First-principles data

MACE-MPA-0 (machine-learned potential) gives CoPdSn4 (space group P4/mmm) a bulk modulus of 79 GPa. DFT-PBEsol predicts that Mo2Rh3Ni (space group P-6m2) has a bulk modulus of 267 GPa. DFT-r2SCAN predicts that orthorhombic ZnGeN2 (space group Pna21) has a volume of 11.3 Å3/atom. In experiments on it, the volume is 11.40 Å³/atom (diffraction). DFT-PBEsol predicts that Li2HgTe2 (space group I4/mmm) (remark: without LO-TO splitting) has a maximum zone-center phonon frequency (no LO-TO splitting) of 207 cm⁻¹.